First-principles data

cubic diamond (C)
functional: DFT-LDA
calculated smallest direct gap: 5.640 eV
measured: smallest direct gap = 7.3 eV (ultraviolet reflectance with Kramers-Kronig analysis)

Ta<sub>2</sub>Nb<sub>2</sub>VN<sub>5</sub> (tantalum niobium vanadium nitride) in Imm2, #44, at 2 GPa
functional: DFT (PBEsol)
DOS near E<sub>F</sub> (about ±0.2 eV): 0.430 states/eV per atom

Ba2SnTiO6 in P4/mmm
functional: DFT (PBE)
calculated electronic band gap: 1.29 eV

CrB-type NdGa, +2% biaxial strain in the (010) plane
functional: PET-OMat-S (machine-learned potential)
strain energy E<sub>s</sub>: 4.600 meV/atom
average in-plane stress (tensile positive): 1.423 GPa